Computed values

r2SCAN gives monoclinic PbLa₂TiO₆ (space group P2₁/c) a volume of 15 Å³/atom.
PET-MAD-S 1.6 (machine-learned potential) gives orthorhombic In₃AlPAs₃ (space group Pmm2) (P = 1 GPa) a volume of 26 Å³/atom.
r2SCAN predicts that cubic Na₂CaZnF₆ (space group Fm3̄m) has a volume of 15 Å³/atom.
PBEsol gives rhombohedral Pb₄STe₃ (space group R3m) a volume of 41 Å³/atom.
BEEF-vdW predicts that tetragonal Cu₂IrZn (space group P4/mmm) has a volume of 13 Å³/atom.
vdW-DF2 predicts that CaMg2CdO4 (space group Cmmm) (-3% biaxial strain in the (001) plane) has a volume of 12 Å³/atom.
PBEsol predicts that monoclinic Ca₆S₅Se (space group C2/m) (P = 2 GPa) has a volume of 22 Å³/atom.
r2SCAN gives orthorhombic MgMn₂Se₂Te (space group Imm2) (remark: not the ground state) a volume of 28 Å³/atom.
PBEsol predicts that trigonal In₂Ga₃AlN₆ (space group P3m1) has a volume of 13 Å³/atom.
LDA gives In4AsSb3 (space group I-42m) a volume of 32 Å³/atom.
r2SCAN predicts that hexagonal Cd₃SeTe₂ (space group P6₃mc) has a volume of 33 Å³/atom.
MEAM (force field) predicts that Pt3Cu2 (space group R-3m) (at 4 GPa) has a volume of 14 Å³/atom.
PET-MAD-S 1.6 (machine-learned potential) predicts that tetragonal MgLa₂N₂ (space group I4/mmm) has a volume of 19 Å³/atom.
PET-MAD-S 1.6 (machine-learned potential) predicts that hexagonal Li₅Pd (space group P6̄2m) has a volume of 16 Å³/atom.
vdW-DF-C09 predicts that tetragonal BaCu₂AlS₄ (space group I4̄2m) has a volume of 21 Å³/atom.
PBEsol predicts that MnFe2Si (space group Fm-3m) (+0.8% biaxial strain in the (110) plane) has a volume of 11 Å³/atom. Measurements on unstrained MnFe2Si (Fm-3m) find a volume of 10.92 Å³/atom (diffraction).
r2SCAN predicts that SrGa4O7 (space group C2/c) (-0.75% uniaxial strain along [010]) has a volume of 14 Å³/atom. When unstrained SrGa4O7 (C2/c) is measured, the volume is 14.11 Å³/atom (diffraction).
HSE06+D3 gives γ-InSe (space group R3m) (under uniaxial strain of -1% in the [11̄00] direction) a volume of 30 Å³/atom.
r2SCAN predicts that trigonal HgCd₃SeTe₃ (space group P3m1) has a volume of 34 Å³/atom.
r2SCAN gives orthorhombic PdPtSi₂ (space group Pmc2₁) a volume of 15 Å³/atom.
optB88-vdW predicts that tetragonal Sn₄S₅ (space group I4/m) has a volume of 25 Å³/atom.
vdW-DF-cx gives tetragonal Pd₂InSn (space group P4/mmm) a volume of 18 Å³/atom.
r2SCAN+D4 predicts that triclinic HHgCl₃ (space group P1̄) (P = 3 GPa) has a volume of 21 Å³/atom.
HSE06 predicts that rhombohedral FrBiBr₆ (space group R3̄) ((112̄0) plane strained biaxially by +1.5%) has a volume of 41 Å³/atom.
MACE-MPA-0 (machine-learned potential) gives cubic elpasolite Cs₂KInCl₆ a volume of 35 Å³/atom.
r2SCAN gives orthorhombic InGa₂N₃ (space group Imm2) ((100) plane strained biaxially by +2%) a volume of 13 Å³/atom.
PBEsol gives tetragonal CuGaZn (space group P4/nmm) a volume of 15 Å³/atom.
HSE06 gives tetragonal MgZr₃ (space group I4/mmm) ((001) plane strained biaxially by -1.5%) a volume of 22 Å³/atom.
HSE06 gives hexagonal ZrVAs₂ (space group P6₃mc) (remark: not the ground state) a volume of 19 Å³/atom.
HSE06 predicts that orthorhombic In₂Ga₂N₃As (space group Pmm2) ((010) plane strained biaxially by +3.6%) has a volume of 17 Å³/atom.
r2SCAN+D3(BJ) predicts that Ca2PF (space group Pmmn) has a volume of 21 Å³/atom.
PBEsol gives monoclinic Rb₂GeCl₂Br₄ (space group C2/m) a volume of 30 Å³/atom.